First-principles data

SrAuAg (space group P-6m2, no. 187) | LDA | volume: 24.1 Å³/atom
NiAu (space group P4/nmm, no. 129) | r2SCAN+rVV10 | volume: 13.9 Å³/atom
Ba2SrLu4O9 (space group R32) | HSE06 | volume: 16.1 Å³/atom
Ba3SrNb2O9 (space group P-3m1) | PBEsol | volume: 15.5 Å³/atom [experiment: Ba3SrNb2O9 (P63/mmc): volume = 16.33 Å³/atom (diffraction)]